Simulation summary

formula; space group; system; observed; theory; remark; result
MoFe2B4; Immm; biaxially strained by +2.25% in the (100) plane, cell otherwise fixed; -; PBE; -; "mean distance to the nearest neighbour 1.972 Å; shortest distance from Fe to its first shell of neighbours 2.117 Å; longest distance from Fe to its first shell of neighbours 2.211 Å"
GeSnO3; Pm-3m; in the GeTiO3 lattice; -; PBEsol; -; "mean distance to the nearest neighbour 2.079 Å; mean distance from the Sn site to its 6 nearest neighbours 1.920 Å"
SiC; Imm2; -; SiC (4H, P63mc): density 3.211 g/cm³; PBE; -; "density 2.910 g/cm³; mean distance to the nearest neighbour 1.753 Å; lattice constant a 3.082 Å; lattice constant b 5.663 Å; lattice constant c 5.242 Å; mean distance from the C site to its 4 nearest neighbours 1.841 Å"
ZnB4Ge; Pmmm; pressure: 3 GPa; -; PBEsol; -; "longest distance from Zn to its first shell of neighbours 2.469 Å; change in volume -2.068 %"
cubic Ba2BiTaO6; Fm-3m; -; -; MACE-MPA-0+D3(BJ) (machine-learned potential); -; energy relative to the C2/m structure 18.12 meV/atom
Mg2SnSiN4; C2; -; -; r2SCAN; -; volume 12.1 Å³/atom
orthorhombic tridymite (SiO2); C2221; +2% biaxial strain in the (001) plane, other dimensions held; unstrained SiO2 (rutile (stishovite), P42/mnm): highest zone-centre phonon 967 cm⁻¹ (Raman scattering); PET-OMAD-S (machine-learned potential); without LO-TO splitting; highest zone-center phonon frequency 1231 cm-1
NbWTe4; P-6m2; uniaxial strain ∥ [1-100]: -1%; -; rev-vdW-DF2; -; "density of states within about 0.2 eV of the Fermi level 0.603 states/eV per atom; energy relative to the unstrained cell 0.912 meV/atom; uniaxial stress, positive in tension -0.996 GPa"
TiVO4; Cmmm; biaxial ε_∥ = +1%, (010) plane; -; PET-OMat-S (machine-learned potential); -; volume 10.7 Å³/atom
HfTi3O8; Pmmm; +1.6% uniaxial strain along [010]; -; PBEsol; -; "energy relative to the unstrained cell 3.101 meV/atom; uniaxial stress, positive in tension 6.028 GPa"
Na4TiP2O9; Cmme; +1% uniaxial strain along [001]; -; PW91; -; computed smallest direct gap 2.918 eV
VSnS3Se; P3m1; -3.6% [1-100] uniaxial strain, lateral dimensions fixed; -; PBE+D3(BJ); -; "mean distance to the nearest neighbour 2.469 Å; shortest distance from Se to its first shell of neighbours 2.646 Å; longest distance from Se to its first shell of neighbours 2.647 Å"
Zr9CoNi6Tl14; Fm-3m; -; -; PBE; -; net magnetic moment 0.05 μB/atom
Ni3AuSn2; P-3m1; -; -; PBE; -; volume 15.3 Å³/atom
Pb2TiNbO6; P4/mmm; -; -; PBE+rVV10L; doubtful: it includes the strain energy of another functional's geometry; formation energy -2.24 eV/atom
Sn2Pb3Si3; R3m; -; -; LDA; -; formation energy 0.34 eV/atom